How well do first-principles methods describe Rb2Hg2PdBr8 (C2/m)?

Volume
- calculated, r2SCAN+rVV10: 31.09 Å³/atom
- calculated, DFT-PBE: 36.55 Å³/atom
- measured: 31.24 Å³/atom (diffraction)